Computed values

Y₂Mg (R32)
functional: DFT (PBEsol)
N(E) within ~0.4 eV of EF: 1.294 states/eV per atom

ordered Hg₀.₅Zn₀.₅S (P3m1), (112̄0) facet, 3.9 Å thin film
functional: DFT-LDA
EA: 3.52 eV

barium stannate (BaSnO₃) (Cmmm), neutral oxygen vacancy (site 1 of 2), (110) biaxial strain ε = -1.2%, 30-atom cell, relative to the pure elements
functional: DFT (PBEsol)
remark: doubtful: it includes the strain energy of another functional's geometry
E_form: 3.93 eV

Si3GeN4O2 (P1)
functional: SCAN
remark: doubtful
hole effective mass (harmonic mean over directions): 2.819 m_0

Cd3SSe2 (Imm2), (100) surface, 4.3 Å film
functional: DFT (PBEsol)
EA: 3.70 eV

ordered InP₀.₂As₀.₆Sb₀.₂ (Cm), neutral indium vacancy (site 4 of 5), supercell size: 30 atoms, reference: pure elements
functional: r2SCAN meta-GGA
remark: doubtful
E_form: 3.34 eV

ordered Sn₀.₅Ge₀.₂₅Si₀.₂₅O₂ (Cmm2), tin-site antimony (site 2 of 2), 1 out of 4
functional: DFT-LDA
ΔE_sub: 2.42 eV

Bi₅Sb₃Te₃Se₃ (Cm)
functional: PET-OMAD-S+D3(BJ) (machine-learned potential)
shear modulus (VRH average): 17.64 GPa
Hill-averaged Young's modulus: 47.30 GPa
largest normal-mode wavenumber at the simulation cell's Brillouin-zone center: 161.9 cm-1
formation energy referenced to the C2/m phases of Bi₈Te₃Se₃ and Sb₈Te₃Se₃: 13.22 meV atom⁻¹

Cu₃Ni₂ (R3̄m), (101̄1) facet, 8.6 Å thin film
functional: r2SCAN meta-GGA
remark: doubtful: it includes the strain energy of another functional's geometry
surface energy: 2.21 J m-2

CoFe₄ (C2/c), (001) facet, 8.8 Å thin film
functional: DFT (PBEsol)
remark: doubtful
surface energy: 4.06 J m-2

Si₅C₃Ge₂ (C2), (100) facet, 15.3 Å thin film
functional: DFT (PBEsol)
remark: doubtful: the cells may differ in a second way, such as a distortion that only some of them made, so their differences needn't come from the stated change
ionization potential (IP): 4.72 eV

PdSeS (P2₁/c), neutral palladium vacancy (next to 4 S), 24-atom supercell
functional: DFT (PBEsol)
N(E) within ~0.4 eV of EF: 0.276 states/eV per atom

B2 AuMg (Pm-3m), (110) surface, 13.8 Å film
functional: optB86b-vdW
remark: doubtful: it includes the strain energy of another functional's geometry
surface energy: 1.04 J m-2

VPt3Se8 (P-3m1), sheet, 2 layers
functional: PW91
magnetic moment per atom: 0.13 μ_B/atom

CsCl-type AgSc, scandium-site zirconium, 1 out of 16
functional: DFT (PBE)
N(E) within ~0.4 eV of EF: 1.043 states/eV per atom

antimony trisulfide (Sb₂S₃), freestanding sheet, biaxial strain ε∥ = -0.5%
functional: rSCAN
EA: 4.98 eV

δ-gallium selenide (P6₃mc), freestanding sheet, 3 ML
functional: DFT-LDA
hole effective mass (harmonic mean over directions): 1.755 m_0

cobalt metavanadate (CoV₂O₆) (C2/m)
functional: HSE06 hybrid DFT
calculated maximum gap around the Fermi energy: 2.593 eV
calculated energy gap between occupied and unoccupied states: 2.593 eV
highest spin magnetic moment among all atomic sites: 2.655 μ_B
lab value: ordered moment 4.77 μB (for Co, 4 K, neutron powder diffraction)

AuCuSn2 (P-3m1), (11-20) surface, 6.5 Å film
functional: DFT (PBE)
N(E) within ~0.2 eV of EF: 0.636 states/eV per atom

ordered W₀.₅Mo₀.₅GeSi (Amm2), (010) facet, 9.3 Å thin film
functional: DFT (PBE)
N(E) within ~0.2 eV of EF: 0.506 states/eV per atom

WNbS₂Se₂ (P6̄m2)
functional: PBE+D3(BJ)
remark: doubtful
N(E) within ~0.4 eV of EF: 0.392 states/eV per atom

ordered TiGe₀.₅Si₁.₅ (C2), (100) facet, 6.3 Å thin film
functional: PET-OMat-S (machine-learned potential)
surface energy: 1.67 J m-2

CdZn2O3 (P3m1), Fe substituting for Zn (site 3 of 4), 1 in 12
functional: DFT (PBE)
cell length a: 3.381 Å
c lattice constant: 16.78 Å
average nearest-neighbor distance at the 4-coordinate dopant site: 1.949 Å
ΔV_atom/V_atom: -0.031 %

ordered W₀.₅Mo₀.₅Se₀.₇₅S₀.₂₅Te, freestanding sheet
functional: HSE06@PBE
remark: doubtful
ionization potential (IP): 5.64 eV

MgHg₂S₂Se (I4̄m2)
functional: DFT (PBEsol)
V/N: 25.6 Å^3/atom

BiSbO4 (Cmmm)
functional: DFT (PBE)
formation energy from the elements: -1.27 eV atom⁻¹

AuCuAl4 (I422), (100) surface, 6.1 Å film
functional: DFT (PBE)
N(E) within ~0.2 eV of EF: 0.458 states/eV per atom

Sn₂AlCuO₆ (R3), aluminum-site cadmium, 1 out of 4
functional: DFT (PBE)
ΔE_sub: 4.30 eV

ordered Ga₀.₅Al₀.₅Sb₀.₂₅As₀.₇₅ (Fmm2)
functional: PET-MAD-S 1.6 (machine-learned potential)
K0: 63 GPa

ordered SnGe₁.₅Si₀.₅N₄ (Cm), neutral nitrogen vacancy (site 6 of 6), supercell size: 28 atoms, reference: pure elements
functional: PET-OMAD-S (machine-learned potential)
E_form: 1.07 eV

C49 hafnium digermanide, (001) facet, 9.3 Å thin film
functional: DFT-LDA
vacuum work function: 4.47 eV

AlAgCo (P3m1), (112̄0) facet, 4.2 Å thin film
functional: DFT (PBE)
N(E) within ~0.2 eV of EF: 0.873 states/eV per atom
spin polarization P close to the Fermi level: -31.57 %
highest spin magnetic moment among all atomic sites: 1.623 μ_B